We ran PET-OMat-S (machine-learned potential) on the barium tantalum oxide Ba5Ta4O15 (P-3m1) and found that its mean atomic volume is 14.9 A^3/atom. In experiments on it, the volume is 14.29 Å³/atom (298 K, diffraction).
When intermetallic Pd2CuSn (I4/mmm) (-4.5% biaxial strain parallel to (010)) is calculated with MACE-MPA-0 (machine-learned potential), the mean atomic volume is 15.4 A^3/atom.
We ran GFN1-xTB (tight binding) on the gallium aluminum phosphide Ga3Al2P5 (Imm2) and found that its mean atomic volume is 22.0 A^3/atom.
We ran OFR2 on AlB2 (P6/mmm) and found that its mean atomic volume is 8.5 A^3/atom.